Within DFT (PBEsol), HgCdMgSe$_3$ in P$\bar{4}$m2 is found to have a volume of 28 Å³ per atom.
Within r2SCAN meta-GGA, body-centered cubic potassium (-1% biaxial strain in the (001) plane) is found to have a volume of 76 Å³ per atom. Measurements on unstrained K (Im-3m) find a volume of 71.77 Å³/atom (66 K, diffraction).
AuLiH$_2$ in R$\bar{3}$m (-2% uniaxial strain along [11-20]) was studied in HSE06 hybrid DFT, where its volume equals 11 Å³ per atom.
Within DFT (PBEsol), SnSiO$_4$ in C222$_1$ is found to have a VRH shear modulus G of 15.80 GPa, a VRH-averaged elastic modulus E of 30.56 GPa, a v$_L$ (polycrystal) of 2.920 km s⁻¹, a transverse acoustic velocity v$_T$ in polycrystalline form of 2.097 km s⁻¹ and a Θ$_D$ (elastic) of 266.7 K.
Within PET-MAD-S 1.6 (machine-learned potential), Al$_4$Cu$_4$MoV$_3$ in I4mm is found to have a Γ-point frequency of the computational cell's topmost phonon branch of 329.8 cm⁻¹ and an enthalpy of mixing ΔH$_{mix}$ from the P4/nmm end members VCuAl and MoCuAl of -5.339 meV/atom.
Within MACE-MPA-0 (machine-learned potential), Sn$_3$GeSi$_{10}$ in R3m is found to have a VRH shear modulus G of 32.86 GPa, a VRH-averaged elastic modulus E of 85.92 GPa, a single-crystal elastic constant C11 of 117.2 GPa, a single-crystal elastic constant C12 of 47.75 GPa, a single-crystal elastic constant C13 of 49.20 GPa and a single-crystal elastic constant C33 of 145.5 GPa.
Within r2SCAN meta-GGA, YAgSSe in Cmm2 (+2.25% uniaxial strain along [010], other dimensions held) is found to have a static dielectric constant ε$_0$ of 19.
AlPtRhMg in F$\bar{4}$3m was studied in PET-OMat-S (machine-learned potential), where its volume equals 15 Å³ per atom.
Within HSEsol, CuAl in P6/mmm (+2.4% uniaxial strain along [1-100], other dimensions held) is found to have an electronic density of states near the Fermi level (within about 0.2 eV) of 0.250 states/eV per atom and a uniaxial tensile stress (negative in compression) of 3.885 GPa.
CuAuScMg in F$\bar{4}$3m was studied in DFT (PBEsol), where its minimum optical phonon frequency ω$_{min}$ at the Γ point (imaginary modes negative) equals 81.90 cm⁻¹, its electron-phonon mass enhancement parameter λ equals 0.411 and its electron mean free path λ (300 K) equals 6.549 nm.
delafossite AgAlO2 in R-3m was studied in DFT (PBEsol), where its volume equals 11 Å³ per atom. Measurements on AgAlO2 (P63/mmc) find a volume of 11.09 Å³/atom (diffraction).
Within DFT (PBEsol), In$_2$MgGeO$_6$ in R3 is found to have a volume of 11 Å³ per atom.
Within DFT (PBEsol), AlGa$_5$N$_6$ in Cmmm (+2% biaxial strain in the (001) plane, other dimensions held) (remark: without LO-TO splitting) is found to have a highest-frequency Γ mode without LO–TO splitting of 585 cm⁻¹.
SrAl$_2$Si$_2$O$_8$ (strontium aluminosilicate) in P$\bar{3}$ (on the lattice of BaAl2Si2O8) was studied in DFT (PBEsol) (remark: without LO-TO splitting), where its highest-frequency Γ mode without LO–TO splitting equals 1124 cm⁻¹.
Within PET-MAD-S 1.6 (machine-learned potential), CuAgHgSnS4 in I-4 (+2.25% biaxial strain in the (001) plane, other dimensions held) (remark: without LO-TO splitting) is found to have a highest-frequency Γ mode without LO–TO splitting of 297 cm⁻¹.
B2NP in P-4m2 (+3% biaxial strain in the (110) plane, other dimensions held) was studied in PET-OMat-S (machine-learned potential), where its minimum optical phonon frequency ω$_{min}$ at the Γ point (imaginary modes negative) equals 246.4 cm⁻¹.
Within PBEsol+SOC, AgInTe$_2$ (silver indium telluride) in P$\bar{4}$m2 (remark: doubtful: it includes the strain energy of another functional's geometry) is found to have a formation energy from the elements of -0.2 eV atom⁻¹. In experiments on AgInTe2 (I-42d), the formation enthalpy is -123 kJ/mol.
ZrSiN$_2$O in Cc was studied in DFT (PBEsol), where its Θ$_D$ (elastic) equals 493.1 K.
Within HSE06 hybrid DFT, Cd$_4$ZnSeTe$_4$ in Imm2 is found to have a theoretical density of 5.615 g/cm^3, a nearest-neighbor distance averaged over all atoms of 2.746 angstrom, a unit-cell edge length a of 4.507 angstrom, a b of 4.524 angstrom, a lattice parameter c of 32.03 angstrom and a mean Zn-site bond distance (CN = 4) of 2.626 angstrom.
Within SCAN, Al$_5$RuTi in P4/mmm is found to have an electronic density of states near the Fermi level (within about 0.2 eV) of 0.377 states/eV per atom.
Within DFT (PBEsol), Zn$_2$HgMg$_2$Se$_5$ in I$\bar{4}$m2 is found to have a compression modulus of 55 GPa.
IrCe$_6$O$_{12}$ in R$\bar{3}$ was studied in SevenNet-0 (machine-learned potential), where its VRH shear modulus G equals 52.57 GPa, its VRH-averaged elastic modulus E equals 140.0 GPa, its single-crystal elastic constant C11 equals 207.3 GPa, its single-crystal elastic constant C12 equals 114.3 GPa, its single-crystal elastic constant C13 equals 100.0 GPa and its single-crystal elastic constant C33 equals 203.7 GPa.
Within PBEsol+D3(BJ), CsPbBr$_3$ (cesium lead bromide) in R$\bar{3}$c is found to have a computed band gap of 1.6 eV.
Within PET-OMat-S (machine-learned potential), Ga$_4$AlInN$_4$SbP in Cm, No. 8 is found to have a volume of 16 Å³ per atom.